Computed values

crystal  symmetry  case  functional  bulk elastic modulus [GPa]  experiment
monoclinic ThCdNa2Te4  P2/m  -  PET-MAD-S 1.6 (machine-learned potential)  29  -
tetragonal NiTiGe  P4/nmm  -  PET-OMat-S (machine-learned potential)  146  -
YTiN  P4/nmm  -  HSE06  145  -
YLuCo2C2  Fmmm  -  PBEsol  155  -
monoclinic hafnia  -  external pressure of 4 GPa  r2SCAN  199  HfO2 (P21/c): bulk modulus = 195 GPa (X-ray diffraction under pressure)
MgMnSn  P4/nmm  -  HSE06  52  -
rhombohedral Al7P2Sb5  R3m  -  PBEsol  60  -
tetragonal W4Nb  I4/m  -  HSE06  298  -
trigonal ordered ZnSe0.5Te0.5  P3m1  -  PBEsol  56  -
Mg3Zn2O5  R-3m  -  PET-OMAD-S (machine-learned potential)  174  -
tetragonal AlCu3S4  I-42m  -  PET-MAD-S 1.6 (machine-learned potential)  86  -
hexagonal Sn2Cu2Pd  P-6m2  -  PBEsol  111  -
ZrIrGe  P-6m2  -  PBEsol  196  -
tetragonal Ag3Y2  I4/mmm  -  PBEsol  82  -
LuAlBr5Cl  P1  -  PET-OMat-S+D3(BJ) (machine-learned potential)  16  -
orthorhombic AgRbCsSb  Ama2  -  PBEsol  16  -
LaPdGe2Si  I4mm  -  HSE06  104  -
CsLiSe  P4/nmm  -  PET-OMat-S+D3(BJ) (machine-learned potential)  21  -
tetragonal Al5CoLa  P4/mmm  -  PET-OMat-S (machine-learned potential)  82  -
cubic AlNi2Mg  Fm-3m  -  LDA  146  -
CsGaNH  P3m1  -  PET-OMat-S (machine-learned potential)  58  -
trigonal Ir2Ru  P-3m1  -  r2SCAN  365  -
SnNbGe2  Pmc21  -  HSE06  112  -
rhombohedral ordered Ga0.5Al0.5P0.75Sb0.25  R3m  -  LDA  76  -